First-principles data

ZnInGaSe3Te (P1); HSE06; calculated largest energy gap near the Fermi level 1.946 eV; calculated occupied-unoccupied gap 1.946 eV
BaCaScTaO6 (F-43m); HLE16; electron effective mass m* 0.73 mₑ
CoPt3 (Pmmm), (110) surface, 6.6 Å thick film; PBEsol; magnetization M 0.78 Bohr magnetons per atom
Nb3Fe7CoAl (P3m1), neutral Nb vacancy (next to 12 Fe and 4 Nb), 36-atom cell; PBEsol (remark: not the ground state); density of states within about 0.4 eV of the Fermi energy 1.151 states/eV per atom; spin polarization ratio near the Fermi energy -1.35 %; highest spin moment of any atom 1.548 μB
Cu2MnSiS4 (I-42m); BEEF-vdW; hole conductivity effective mass (directional harmonic mean) 0.603 mₑ; highest spin moment of any atom 4.248 μB [expt.: Cu2MnSiS4 (Pmn21): ordered moment = 4.1 μB (for Mn, 2 K, neutron powder diffraction)]
Sc3CoZn2 (P4/mmm), (110) surface, 6.8 Å film; r2SCAN; density of states within about 0.2 eV of the Fermi energy 0.803 states/eV per atom; spin polarization ratio near the Fermi energy 13.70 %; highest spin moment of any atom 1.444 μB
Ag3Hg2In3Te8 (P-4); r2SCAN; a-axis lattice constant 6.531 Å; cell parameter along the c axis 12.91 Å; mass density 6.301 g/cm3; ⟨dNN⟩ 2.805 Å; average nearest-neighbor distance around Te (CN = 4) 2.818 Å
CoPdAs6 (C2/m), V_{As}⁰ (site 2 of 4), supercell size: 32 atoms; PBEsol; density of states within about 0.4 eV of the Fermi energy 0.334 states/eV per atom
Sb6S4Se2Te3 (Cm), free-standing 2D crystal, layer count 2; HSE06+D3(BJ) (remark: doubtful); E_vac − E_VBM 4.93 eV
La4MnOSe6 (P63mc); HSE06; calculated largest energy gap near the Fermi level 2.587 eV; calculated occupied-unoccupied gap 2.587 eV; highest spin moment of any atom 4.452 μB
MgAg2TiSe4 (I-4), (100) surface, 11.8 Å film; HISS; calculated E_gap 2.51 eV
Mg4In4Sn (I4/mmm), (001) surface, 8.8 Å thick film; r2SCAN; density of states within about 0.2 eV of the Fermi energy 0.423 states/eV per atom